DFT results

Formula	Symmetry	System	Functional	Remark	Result	measured
B2 Ba1 O6 V1	#148	Zn incorporated on the B sublattice, substituted fraction x = 1/8	r2SCAN+rVV10	-	calculated maximum gap around the Fermi energy 1.134 eV; calculated gap between the highest occupied and lowest unoccupied levels 0.000 eV	-
monoclinic CrLi₂Cl₄	C2/c	Cd_Li center (6-fold site), 1 in 8	ωB97X	not the ground state	calculated maximum gap around the Fermi energy 4.726 eV; calculated gap between the highest occupied and lowest unoccupied levels 0.000 eV; net spin magnetic moment per cell 17 μB; max. atomic spin moment m_s 3.944 μB	-
Rb2KRhCl6	P-3m1	Te substituting for Cl, 1 in 18	N12	doubtful	calculated maximum gap around the Fermi energy 1.129 eV	-
rhombohedral Al₃GaIn₃N₇	R3m	-	DD-RSH-CAM	-	calculated maximum gap around the Fermi energy 1.889 eV; calculated gap between the highest occupied and lowest unoccupied levels 1.889 eV	-
NiC2N2S2	C2/m	neutral N vacancy, 42-atom cell	HSE06	-	calculated maximum gap around the Fermi energy 1.382 eV; calculated gap between the highest occupied and lowest unoccupied levels 0.693 eV; net spin magnetic moment per cell 11 μB; max. atomic spin moment m_s 1.604 μB	undoped NiC2N2S2 (C2/m): band gap = 2.5 eV (powder, diffuse reflectance)
thortveitite-type Sc₂Ge₂O₇	C2/m	Lu_Sc center, 1 in 8	HSE06	-	calculated maximum gap around the Fermi energy 6.212 eV; calculated gap between the highest occupied and lowest unoccupied levels 6.212 eV	-
wurtzstannite SnZnCu₂S₄	-	Cl_S center (site 3 of 3), 1 in 16	B3LYP	doubtful	calculated maximum gap around the Fermi energy 0.932 eV	-
β-PbO	-	Si_Pb center, 1 in 16	HSE06	-	calculated maximum gap around the Fermi energy 1.549 eV; calculated gap between the highest occupied and lowest unoccupied levels 1.320 eV	undoped PbO (β-PbO massicot, orthorhombic, Pbcm): band gap = 2.7 eV
kesterite-type SnZnCu₂Se₄	-	Mo_Sn center, 1 in 4	HSE06	-	calculated maximum gap around the Fermi energy 1.118 eV; calculated gap between the highest occupied and lowest unoccupied levels 1.118 eV; net spin magnetic moment per cell 2 μB; max. atomic spin moment m_s 1.513 μB	undoped SnZnCu2Se4 (kesterite, I-4): band gap = 1.0 eV (approximate value)
orthorhombic Pb₄MgS₅	Immm	V_S[0] center (site 3 of 3), 30-atom cell	N12-SX	-	calculated maximum gap around the Fermi energy 1.019 eV; calculated gap between the highest occupied and lowest unoccupied levels 1.019 eV	-
triclinic SnHfS₃Se	P1̄	As_S center (site 1 of 3), 1 in 12	HISS	-	calculated maximum gap around the Fermi energy 0.711 eV; calculated gap between the highest occupied and lowest unoccupied levels 0.000 eV; net spin magnetic moment per cell 1 μB; max. atomic spin moment m_s 0.416 μB	-
triclinic Al₂In₄P₅Sb	P1	Si_P center (site 5 of 5), 1 in 10	TPSSh	doubtful: differences from other cells or methods may come from unequal k-meshes, smearings or other settings	calculated maximum gap around the Fermi energy 0.768 eV; net spin magnetic moment per cell 0.000 μB; max. atomic spin moment m_s 0.000 μB	-